{"compound": "monoclinic sodium manganese uranium selenide (Na3Mn2USe6)", "space_group": "C2/m", "method": "r2SCAN meta-GGA", "mean atomic volume [Å^3/atom]": 23.4}
{"compound": "Rb2Mg3O4", "space_group": "C2/c", "method": "r2SCAN meta-GGA", "mean atomic volume [Å^3/atom]": 15.6}
{"compound": "monoclinic KCd(CO3)2", "space_group": "C2/c", "method": "r2SCAN meta-GGA", "mean atomic volume [Å^3/atom]": 13.8}
{"compound": "tetragonal Nb-V-Pt compound Nb14VPt", "space_group": "P4/mmm", "method": "r2SCAN meta-GGA", "mean atomic volume [Å^3/atom]": 17.5}
{"compound": "monoclinic cesium cadmium oxide (Cs6Cd2O5)", "space_group": "Cm", "method": "r2SCAN+rVV10", "mean atomic volume [Å^3/atom]": 26.9}
{"compound": "C10H8Br2CuI2N2", "space_group": "C2/c", "method": "r2SCAN+rVV10", "mean atomic volume [Å^3/atom]": 14.6}
{"compound": "IrIn6Bi2", "space_group": "Amm2", "method": "r2SCAN+rVV10", "mean atomic volume [Å^3/atom]": 25.4}
{"compound": "Rb2PdF6", "space_group": "P63mc", "method": "r2SCAN meta-GGA", "mean atomic volume [Å^3/atom]": 16.6, "lab value": "Rb2PdF6 (Fm-3m): volume = 17.48 Å³/atom (diffraction)"}
{"compound": "tetragonal Fe-Pt-Cu compound FePtCu2", "space_group": "I4/mmm", "method": "r2SCAN meta-GGA", "mean atomic volume [Å^3/atom]": 12.8}
{"compound": "cubic thallium manganese chloride", "method": "r2SCAN+U+rVV10", "mean atomic volume [Å^3/atom]": 24.8}
{"compound": "tetragonal Zr-Cd compound Zr5Cd3", "space_group": "P4/mmm", "method": "r2SCAN meta-GGA", "mean atomic volume [Å^3/atom]": 22.1}
{"compound": "tetragonal strontium palladium silver antimonide (Sr2Pd3AgSb4)", "space_group": "P-4m2", "method": "r2SCAN meta-GGA", "mean atomic volume [Å^3/atom]": 24.0}
{"compound": "orthorhombic niobium rhodium telluride (NbRhTe4)", "space_group": "Pmn2_1", "method": "r2SCAN+rVV10", "mean atomic volume [Å^3/atom]": 26.4}
{"compound": "tetragonal cesium potassium manganese chloride (Cs2KMn2Cl7)", "space_group": "I4/mmm", "method": "r2SCAN+U+rVV10", "mean atomic volume [Å^3/atom]": 28.5}
{"compound": "Rb2NaCrI6", "space_group": "C2/m", "method": "r2SCAN+U+rVV10", "mean atomic volume [Å^3/atom]": 39.2}
{"compound": "monoclinic Ti-Pt-Sn compound Ti8PtSn2", "space_group": "C2/m", "method": "r2SCAN meta-GGA", "mean atomic volume [Å^3/atom]": 17.6}
{"compound": "orthorhombic Cd2AsCl", "space_group": "Pmma", "method": "r2SCAN+rVV10", "mean atomic volume [Å^3/atom]": 28.6}
{"compound": "Ti6MnGa3", "space_group": "P21/m", "method": "r2SCAN meta-GGA", "mean atomic volume [Å^3/atom]": 15.4}
{"compound": "monoclinic potassium thallium indium bromide (KTl2In3Br6)", "space_group": "C2/m", "method": "r2SCAN+rVV10", "mean atomic volume [Å^3/atom]": 33.6}
{"compound": "Zr4IrCu", "space_group": "I422", "method": "r2SCAN meta-GGA", "mean atomic volume [Å^3/atom]": 19.5}
{"compound": "tetragonal calcium iridium aluminum silicide (Ca2Ir3AlSi4)", "space_group": "P-4m2", "method": "r2SCAN meta-GGA", "mean atomic volume [Å^3/atom]": 17.0}
{"compound": "orthorhombic rubidium magnesium antimonide (Rb2Mg5Sb4)", "space_group": "Cmcm", "method": "r2SCAN+rVV10", "mean atomic volume [Å^3/atom]": 30.3}
{"compound": "monoclinic sodium protactinium molybdenum oxide (Na2PaMoO6)", "space_group": "C2/m", "method": "r2SCAN meta-GGA", "mean atomic volume [Å^3/atom]": 13.1}
{"compound": "orthorhombic C2O2Cl2", "space_group": "Pbca", "method": "r2SCAN+rVV10", "mean atomic volume [Å^3/atom]": 17.4}